Simulation summary

[r2SCAN] chalcopyrite CuGaTe2 (I-42d): Debye mean of the sound speeds = 2.41 km/s, highest sound speed in any direction = 4.22 km/s, lowest sound speed in any direction = 1.76 km/s, acoustic impedance of a polycrystal = 23.3 MRayl, least lattice thermal conductivity at 300 K by Cahill's model = 0.49 W/(m K) [expt.: mean speed of sound = 2.312 km/s (Debye average of the speeds of sound)]
[r2SCAN] Pd4Al (I4/m): calculated band gap = 0.00 eV
[r2SCAN] GaSiO3 (P1), temperature: 300: lattice thermal conductivity in its best direction at 300 K by the Boltzmann equation in r2SCAN = 1.48 W/(m K), mean lattice thermal conductivity with one isotope of each element at 300 K by the Boltzmann equation in r2SCAN = 1.06 W/(m K), share of the heat-carrying phonons' scattering that is by four-phonon collisions at 300 K by the Boltzmann equation in r2SCAN = 32.4 %, free path beyond which half of the heat is carried at 300 K by the Boltzmann equation in r2SCAN = 1.3 nm, lattice thermal conductivity along a at 300 K by the Boltzmann equation in r2SCAN = 0.74 W/(m K), lattice thermal conductivity along b at 300 K by the Boltzmann equation in r2SCAN = 1.48 W/(m K)
[r2SCAN+rVV10] wurtzite CdS (P63mc): shear modulus = 16 GPa, Young's modulus = 44 GPa [expt.: shear modulus = 15 GPa (hexagonal, 293 K, polycrystal average from single-crystal data), Young's modulus = 42 GPa (hexagonal, polycrystal, 293 K)]
[r2SCAN] Cr2UO6 (P-31m), (10-10) surface: surface energy = 1.66 J/m²
[HSE06] Li2GeO3 (Cmc2_1), temperature: 300: lattice thermal conductivity in its best direction at 300 K by the Boltzmann equation in HSE06 = 14.32 W/(m K), mean lattice thermal conductivity with one isotope of each element at 300 K by the Boltzmann equation in HSE06 = 11.08 W/(m K), share of the heat-carrying phonons' scattering that is by four-phonon collisions at 300 K by the Boltzmann equation in HSE06 = 6.7 %, free path beyond which half of the heat is carried at 300 K by the Boltzmann equation in HSE06 = 45.1 nm, lattice thermal conductivity along a at 300 K by the Boltzmann equation in HSE06 = 8.03 W/(m K), lattice thermal conductivity along b at 300 K by the Boltzmann equation in HSE06 = 10.18 W/(m K)
[r2SCAN] pyrochlore Dy2Sn2O7: formation energy = -2.87 eV per atom [expt.: formation enthalpy = -3072 kJ/mol (drop solution calorimetry with the oxides' enthalpies)]
[HSE06] Cd2(SO4)(OH)2 (C2/c): net magnetic moment = 0.00 μB per atom
[r2SCAN, from the optical spectrum] anti-ThCr2Si2-type La2BiO2: plasma energy of the free electrons = 4.14 eV
[Boltzmann equation in the hybrid HSE06, with Zn's mass set to 24.3] MgZnS2 (Pna21), temperature: 300, mass of: Zn, mass: 24.3: mean lattice thermal conductivity at 300 K by the Boltzmann equation in HSE06, with one element's mass changed = 26.76 W/(m K), lattice thermal conductivity in its best direction at 300 K by the Boltzmann equation in HSE06, with one element's mass changed = 27.19 W/(m K), lattice thermal conductivity in its worst direction at 300 K by the Boltzmann equation in HSE06, with one element's mass changed = 26.08 W/(m K), ratio of the best direction's lattice thermal conductivity to the worst's at 300 K by the Boltzmann equation in HSE06, with one element's mass changed = 1.04, mean lattice thermal conductivity with one isotope of each element at 300 K by the Boltzmann equation in HSE06, with one element's mass changed = 28.07 W/(m K), mean width of the phonons, as a share of their frequency, at 300 K by the Boltzmann equation in HSE06, with one element's mass changed = 0.69 %
[r2SCAN+rVV10] La3GaSe6 (110) surface (Cmc2_1): ionization potential = 4.96 eV
[r2SCAN] CaZn7O8 (P3m1): lattice thermal conductivity along a at 300 K by the Boltzmann equation in r2SCAN = 12.71 W/(m K), lattice thermal conductivity along b at 300 K by the Boltzmann equation in r2SCAN = 12.71 W/(m K), lattice thermal conductivity along c at 300 K by the Boltzmann equation in r2SCAN = 13.91 W/(m K), free path beyond which half of the heat is carried at 300 K by the Boltzmann equation in r2SCAN = 41.4 nm, mean lattice thermal conductivity with one isotope of each element at 300 K by the Boltzmann equation in r2SCAN = 13.76 W/(m K), share of the heat-carrying phonons' scattering that is by four-phonon collisions at 300 K by the Boltzmann equation in r2SCAN = 8.1 %
[rev-vdW-DF2] Ga2TeS2 (I41md): density = 4.27 g/cm³, energy above competing phases = -13 meV/atom
[r2SCAN+rVV10] ZnGa2GeN4 (I-42m): volume = 11.3 Å³ per atom
[a thermal average over PBEsol's bands (fitted to HSE06's, with spin-orbit coupling)] Hg2CdZnS4 (I-42m): electrons' conductivity mass on HSE06's bands = 0.139 mₑ
[r2SCAN] LuZrGe4 (100) surface (Amm2): surface energy = 1.24 J/m²